Benchmark for Eu3InO (Pm-3m)

Lattice constant a: calculated: PBE 5.033 Å; PBEsol 4.933 Å | expt.: 5.128 Å (single crystal, single-crystal X-ray diffraction)